First-principles data

cubic Pb7 Sn1 Te8 (Fm-3m) was studied in HSE06, where its mean atomic volume equals 34 Å3/atom.
Within PBEsol, orthorhombic Ag2 Cr1 F1 Se2 (Pmmn) (spins alternating (010) planes) is found to have a mean atomic volume of 18 Å3/atom.
hexagonal Se1 Zn1 (P6_3mc) was studied in PBEsol, where its mean atomic volume equals 22 Å3/atom. When Se1 Zn1 (F-43m) is measured, the volume is 22.55 Å³/atom (diffraction).
trigonal N3 Nb1 Ti1 V1 (P3m1) was studied in LDA, where its mean atomic volume equals 9 Å3/atom.